Calculated properties

Q: What does DFT (r2SCAN) give for Th<sub>2</sub>(CN<sub>2</sub>)N<sub>2</sub> in I4/mmm?
A: The ab-plane hole mass is 0.80 m₀ and the hole eff. mass (c direction) is 2.0 m₀.

Q: What does DFT (r2SCAN) give for IrPd4Al5 in P4/mmm?
A: The interband contribution to ε<sub>2</sub> at 3 eV is 8.5 and the interband contribution to ε<sub>2</sub> at 5 eV is 5.8.

Q: What does hybrid DFT (HSE06) give for ErY<sub>3</sub>S<sub>6</sub> in R-3 (remark: 4f levels left out)?
A: The computed E<sub>gap</sub> is 3.62 eV.

Q: What does DFT (r2SCAN) give for orthorhombic Ag₂PbSiS₄ in I222?
A: The E above hull is 11 meV/atom, the E<sub>coh</sub> per atom is 3.66 eV/atom, the density is 5.49 g/cm³ and the formation energy per atom including spin-orbit coupling is -0.494 eV/atom.

Task: estimate the DFT (r2SCAN) result for SrGeIrO6 in P-31c.
Answer: cell volume per atom 13.4 Å3/atom

Q: What does DFT (r2SCAN) give for Sr<sub>2</sub>Zn<sub>5</sub>Al<sub>3</sub> in P-4m2?
A: The first-neighbor distance r(Zn–Zn) is 2.55 Å, the minimum Zn–Al interatomic distance is 2.58 Å, the first-neighbor distance r(Al–Al) is 2.65 Å and the minimum Sr–Al interatomic distance is 3.36 Å.

Q: What does DFT (r2SCAN) give for Ba<sub>2</sub>Zn<sub>5</sub>Si<sub>3</sub> in P4mm?
A: The Ba 5p electron count per atom (filled states) is 6.0, the barycentre of the filled part of the Ba 5p band referenced to the Fermi energy is -13.27 eV, the Zn 3d electron count per atom (filled states) is 10, the barycentre of the filled part of the Zn 3d band referenced to the Fermi energy is -7.37 eV, the Si 3p electron count per atom (filled states) is 3.9 and the barycentre of the filled part of the Si 3p band referenced to the Fermi energy is -2.59 eV.

Task: estimate the DFT (r2SCAN) result for Rh<sub>2</sub>VSn in I4/mmm.
Answer: Sn 5p electron count per atom (filled states) 2.8 and barycentre of the filled part of the Sn 5p band referenced to the Fermi energy -4.05 eV

Q: What does DFT (r2SCAN) give for Y2Ni3Si2 in C2/m?
A: The elastic stiffness constant C<sub>44</sub> is 76.4 GPa, the elastic stiffness constant C<sub>55</sub> is 46.7 GPa, the elastic stiffness constant C<sub>66</sub> is 49.2 GPa, the elastic stiffness constant C<sub>15</sub> is -5.9 GPa, the elastic stiffness constant C<sub>25</sub> is -17.0 GPa and the elastic stiffness constant C<sub>35</sub> is 19.6 GPa.

Q: What does hybrid DFT (HSE06) give for Fe<sub>5</sub>SiB<sub>2</sub> in I4/mcm?
A: The computed E<sub>gap</sub> is 0.00 eV.
In the lab, it shows a band gap of 0 eV (metallic, no gap).

Q: What does DFT (r2SCAN) give for S2Br2 in Aea2?
A: The r2SCAN band gap without spin-orbit coupling is 2.09 eV.

Task: estimate the r2SCAN+rVV10 shifted to the HSE06 gap result for Rb<sub>2</sub>Te<sub>2</sub> in P-62m.
Answer: computed onset energy in excess of the band gap E<sub>g</sub> 1.96 eV, direct absorption onset at α = 10 μm⁻¹ 3.22 eV, linear absorption coefficient (direct transitions, 589 nm) 0.29 per μm and ideal PCE at 0.5 μm absorber thickness (direct transitions only) 4.4 %

Task: estimate the DFT (r2SCAN) result for La<sub>2</sub>CuRuO<sub>6</sub> in C2/m.
Answer: minimum Ru–O interatomic distance 1.98 Å, minimum Cu–O interatomic distance 2.02 Å and minimum La–O interatomic distance 2.33 Å

Task: estimate the DFT (r2SCAN) result for La<sub>3</sub>IrIn<sub>2</sub> in Cmmm.
Answer: La-5d N(E<sub>F</sub>) per eV per La atom 1.06, La-4f N(E<sub>F</sub>) per eV per La atom 0.11, Ir-5d N(E<sub>F</sub>) per eV per Ir atom 0.25, In-5s N(E<sub>F</sub>) per eV per In atom 0.052 and In-5p N(E<sub>F</sub>) per eV per In atom 0.58

Task: estimate the r2SCAN+rVV10 result for rhombohedral Ba₂AsBr in R3̄m.
Answer: valence-band separation E<sub>v1</sub> − E<sub>v2</sub> 0.00 eV

Q: What does DFT (r2SCAN) give for LaPt<sub>2</sub>Al<sub>2</sub> in I4/mmm?
A: The La 5d electron count per atom (filled states) is 2.0, the barycentre of the filled part of the La 5d band referenced to the Fermi energy is -2.74 eV, the La 4f electron count per atom (filled states) is 0.2, the barycentre of the filled part of the La 4f band referenced to the Fermi energy is -2.11 eV, the Pt 5d electron count per atom (filled states) is 9.0 and the barycentre of the filled part of the Pt 5d band referenced to the Fermi energy is -3.88 eV.